First-principles data

r2SCAN+U+rVV10 predicts that Hg2MnBr6 [P-31m] has a net magnetization of 0.00 μB/atom.
DFT-r2SCAN gives LuNiB4 [Pbam] a net magnetization of 0.00 μB/atom.
DFT-r2SCAN predicts that LuPtIn [P-62m] (nonmagnetic calculation) has a bulk elastic modulus of 116 GPa.
DFT-HSE06 gives RbLi3BeO3 [Aem2] a calculated band gap of 6.07 eV.
diffusion Monte Carlo on cohesion (with LDA's fixed nodes) predicts that Be3N2 [Ia-3] has a diffusion Monte Carlo cohesive energy of 5.15 eV/atom.
DFT-PBE predicts that half-Heusler TmNiSb has a volume per atom of 20.8 Å³ per atom. Experimentally, it has a volume of 20.26 Å³/atom (diffraction).
DFT-r2SCAN gives ZrMn6Sn6 [P6/mmm] a largest atom-resolved magnetic moment of 3.63 μB, a magnetization of 0.00 T, a magnitude of the spin polarization at the Fermi level of 0.0 % and an energy gain of the FM state over the most stable alternative spin configuration of -25 meV per magnetic atom. In experiments on ZrMn6Sn6 (P6/mmm), the ordered moment is 2.11 μB (for Mn, at 2 K, by neutron diffraction).
r2SCAN+rVV10 predicts that BiIn2Te2 [P-3m1] has a bulk elastic modulus of 23 GPa.
RPBE against the same structure predicts that Ti2ZnN [P63/mmc] (compare: structure) has a relative energy ΔE_RPBE with respect to the trial's reported lower-energy structure of 22 meV/atom.
r2SCAN+rVV10 gives FeWCl7 [Ama2] a transport spin polarization for the optimal current direction of 0.0 %, a maximum altermagnetic splitting ΔE_max of 0.00 eV, an avg. altermagnetic splitting ΔE_avg of 0.000 eV and an E(lowest non-altermagnetic order) − E(lowest altermagnetic order) of 0.0 meV per magnetic atom.
DFT-r2SCAN gives Cu2Ni3O5 [C2/m] a largest atom-resolved magnetic moment of 1.54 μB, a magnetization of 0.00 T and an energy gain of the FM state over the most stable alternative spin configuration of -29 meV per magnetic atom.
r2SCAN+U predicts that CsCoCl4 [C2/c] has a ΔHf of -1.24 eV/atom.